r2SCAN+SOC predicts that hexagonal ZrSe (P6₃/mmc, hexagonal) has an average DOS within approximately ±0.4 eV of the Fermi level of 0.372 states/eV per atom. vdW-DF-cx predicts that monoclinic Sr₂LuBiO₆ (C2/m, monoclinic) has a calculated E_gap (HOMO-LUMO) of 1.814 eV. TM predicts that the orthorhombic Hf₃Zr₂Mn(100) surface (Cmmm, orthorhombic) (9.7 Å thick layer) has a WF of 3.96 eV. HISS predicts that tetragonal Hf₂NiSi₂ (P4/mbm, tetragonal) has an average DOS within approximately ±0.4 eV of the Fermi level of 0.252 states/eV per atom. HISS predicts that trigonal BaV₂F₆ (P3̄1m, trigonal) (remark: not the ground state) has a highest spin magnetic moment among all atomic sites of 2.472 Bohr magnetons. DFT (r2SCAN) gives orthorhombic Zn₆Se₄TeS (C222, orthorhombic) an average volume per atom of 22.9 Å³/atom. hybrid DFT (HSE06) gives the monoclinic YSc₂N₃(100) surface (P2₁/m, monoclinic) (11.3 Å thick layer) a γ_surf of 3.06 J/m2. r2SCAN+SOC gives Pb substituting for Sb in Au3Sb2 (R-3m) (1 in 14) an average DOS within approximately ±0.4 eV of the Fermi level of 0.429 states/eV per atom. DFT (LDA) gives the monoclinic CaMgAuIn(110) surface (C2/m, monoclinic) (4.1 Å thick layer) (remark: doubtful) an average DOS within approximately ±0.2 eV of the Fermi level of 0.692 states/eV per atom. optPBE-vdW predicts that tetragonal BaCu₂P₂ (P4/nmm, tetragonal) has an average DOS within approximately ±0.4 eV of the Fermi level of 0.364 states/eV per atom. DFT (r2SCAN) gives the cubic Ba₂MgH₆(111) surface (Fm3̄m, cubic) (4.6 Å thick layer) a conduction band minimum below the vacuum level of 0.54 eV. DFT (LDA) gives an oxygen dopant on a nitrogen site in rhombohedral Ti₂InN (R3m, rhombohedral) (1 of 7 replaced) (remark: doubtful: the average over energy may be far from the value at the Fermi level itself, and can even change the other way) an average DOS within approximately ±0.4 eV of the Fermi level of 0.540 states/eV per atom. DFT (PBEsol) gives the orthorhombic CaRhBi(100) surface (Pnma, orthorhombic) (3.6 Å thick layer) a conduction band minimum below the vacuum level of 3.39 eV. In the lab, MoSSe (P3m1) shows an optical gap of 1.68 eV (film, 1 layer, photoluminescence). HSE06+D3 gives an ultrathin sheet of orthorhombic MoSSe (Pmmn, orthorhombic) (number of layers: 2) a calculated bandgap of 1.83 eV. DFT (r2SCAN) gives Hf substituting for Y in a sheet of Y2CI2 (1 in 14) an energy of substitution of 0.60 eV. hybrid DFT (HSE06) gives the hexagonal SrPd₂Ga(101̄0) surface (P6₃/mmc, hexagonal) (3.8 Å thick layer) a WF of 2.94 eV.